Calculated properties

orthorhombic tridymite (SiO2) (C222_1), +1.2% biaxial strain in the (001) plane by non-SCC DFTB (tight binding) -> strain energy 0.940 meV/atom, avg. in-plane stress (+ = tension) 0.898 GPa
MgZn3O4 (Pm-3m) by GGA-PBE -> heat of formation -1.65 eV/atom
S2 Se2 Ta1 W1 (P3m1), at 1.5 GPa by PBE+D3(BJ) -> calculated band gap Eg 0.00 eV
Hf1 O8 Ti2 Zr1 (Pm) by GGA-PBEsol -> unit-cell edge length a 6.131 Å, cell length b 3.851 Å, lattice parameter c 9.336 Å, crystallographic density Dx 3.717 g/cm³, average nearest-neighbor distance ⟨dNN⟩ 1.893 Å, β (conventional cell) 90.03 °
Co2 Ni1 Si4 Ti2 (P3m1) by GGA-PBEsol -> unit-cell edge length a 3.743 Å, lattice parameter c 10.14 Å, crystallographic density Dx 5.191 g/cm³, average nearest-neighbor distance ⟨dNN⟩ 2.336 Å, shortest Ni–X distance (X in the first shell) 2.326 Å, longest Ni–neighbour distance in the first coordination sphere 2.496 Å
SrAl2HfO6 (R32), at 4 GPa by mBJ -> electron effective mass 0.85 m₀
Fe1 Ni4 Pt2 (R-3m), -0.8% biaxial strain in the (0001) plane by GGA-PBE -> volume 12.6 A^3/atom
Hg2SeTe (R3m) by GGA-PBEsol -> volume 31.8 A^3/atom
In3PAsSb (Cm) by GGA-PBE -> shortest As–X distance (X in the first shell) 2.682 Å, longest As–neighbour distance in the first coordination sphere 2.693 Å
Mo4SeTe7 (P3m1), +1% uniaxial strain along [1-100], other dimensions held by rev-vdW-DF2 -> electron effective mass 0.81 m₀
ordered Cd0.5Zn0.5Te (Cm), -3% biaxial strain in the (001) plane by r²SCAN -> unit-cell edge length a 16.07 Å, cell length b 4.324 Å, lattice parameter c 7.873 Å, crystallographic density Dx 5.836 g/cm³, average nearest-neighbor distance ⟨dNN⟩ 2.677 Å, shortest Cd–X distance (X in the first shell) 2.780 Å
RuCu3Al8 (C222), +1% biaxial strain in the (010) plane by LDA -> calculated band gap Eg 0.00 eV
Ca1 I1 P1 Zn1 (R3m) by GGA-PBE -> electron effective mass 0.50 m₀
ordered Hf1.5Zr0.5N (Immm) by LDA -> near-Fermi-level density of states (DOS, window half-width ≈ 0.4 eV) 0.452 states/eV per atom
cubic Cs2AgInCl6 by GGA-PBEsol -> calculated band gap Eg 0.79 eV
Be1 Cd1 Cl1 N1 (P3m1), at 10 GPa by HSE06@PBE -> calculated minimum vertical band gap 1.635 eV
ordered Hf0.25Zr0.75O2 (I-42m), at 12 GPa by r²SCAN -> volume 10.6 A^3/atom
WC-type VN by revPBE -> Fermi-surface average of vF 2.385 10⁵ m/s
CdHgAsCl (P3m1) by PBE+D3(BJ) -> volume 29.9 A^3/atom
Cr1 Te4 V1 (P-6m2) by rev-vdW-DF2 -> heat of formation -0.18 eV/atom
ordered W0.25Mo0.75Te2 (Imm2), -1.2% biaxial strain in the (001) plane by rev-vdW-DF2 -> unit-cell edge length a 3.493 Å, cell length b 27.80 Å, lattice parameter c 6.148 Å, crystallographic density Dx 8.304 g/cm³, average nearest-neighbor distance ⟨dNN⟩ 2.725 Å, shortest W–X distance (X in the first shell) 2.729 Å
Hf1 Mg1 O5 Ti1 (Amm2), -3.6% uniaxial strain along [001] by GGA-PBEsol -> longest Hf–neighbour distance in the first coordination sphere 2.182 Å, ⟨ε⊥⟩ 1.143 %
ordered Hg0.25Zn0.75Se (Cm), on the lattice of HgZn3S4 by HSE06@PBE (remark: doubtful: the cells may differ in a second way, such as a distortion that only some of them made, so their differences needn't come from the stated change) -> calculated minimum vertical band gap 2.021 eV
Al3 Ni5 (Cmmm), -3% biaxial strain in the (001) plane, other dimensions held by GGA-PBEsol -> average nearest-neighbor distance ⟨dNN⟩ 2.371 Å, shortest Ni–X distance (X in the first shell) 2.338 Å, longest Ni–neighbour distance in the first coordination sphere 2.831 Å
In1 Se1, two-dimensional crystal by LDA -> average in-plane Young's modulus Y2D 52.43 N/m
C1 Si1 (Imm2) by non-SCC DFTB (tight binding) (remark: doubtful: it relaxed to a cell whose proportions differ from the given one's by over 8%) -> volume 11.5 A^3/atom [lab value: C1 Si1 (R3m): volume = 10.33 Å³/atom (diffraction)]
La1 O6 Rb1 Sn2 (I-42m) by SevenNet-l3i5 (machine-learned potential) -> lowest optical phonon frequency at Γ (imaginary shown as negative) -106.0 cm⁻¹
Ag6InSi (P4/mmm) by GGA-PBE -> volume 18.2 A^3/atom
S4 Sn1 V1 (P-3m1), -2% uniaxial strain along [1-100] by LDA -> volume 18.6 A^3/atom
C1 Hf3 N2 (P-3m1), -1.6% biaxial strain in the (0001) plane by GGA-PBE -> unit-cell edge length a 3.196 Å, lattice parameter c 8.022 Å, crystallographic density Dx 13.47 g/cm³, average nearest-neighbor distance ⟨dNN⟩ 2.261 Å, shortest N–X distance (X in the first shell) 2.256 Å, longest N–neighbour distance in the first coordination sphere 2.315 Å
TaNSe (P21/c) by LDA -> lowest optical phonon frequency at Γ (imaginary shown as negative) 88.00 cm⁻¹
Cu2 Hf1 Si4 Zr1 (P4mm), +2% biaxial strain in the (001) plane by PET-OMat-S (machine-learned potential) -> volume 15.8 A^3/atom